DFT (LDA) run on monoclinic ZrCaK2S4 (space group P2/m, monoclinic) finished: volume = 23.2 Å3/atom
DFT-r2SCAN run on rhombohedral Sn7Se5Te2 (space group R-3m, rhombohedral) finished: volume = 28.6 Å3/atom
TM run on K2SeO4 (space group I4/mmm) finished: volume = 13.6 Å3/atom; vs experiment: K2SeO4 (Pnma): volume 17.19 Å³/atom (diffraction)
DFT (LDA) run on NaCl-type ZnS finished: volume = 15.3 Å3/atom; vs experiment: ZnS (8-layer polytype, P63mc): volume 19.71 Å³/atom (diffraction)
DFT-PBEsol run on GdGa3O6 (space group R3) finished: volume = 10.7 Å3/atom
r²SCAN+D3(BJ) run on laitakarite (Bi4Se2S), P = 1.5 GPa finished: volume = 28.8 Å3/atom
DFT-r2SCAN run on monoclinic KSeBiS (space group Cm, monoclinic) finished: volume = 32.0 Å3/atom
DFT-r2SCAN run on NiAs-type MgTe (space group P63/mmc) finished: volume = 26.3 Å3/atom; vs experiment: MgTe (P63mc): volume 33.00 Å³/atom (diffraction)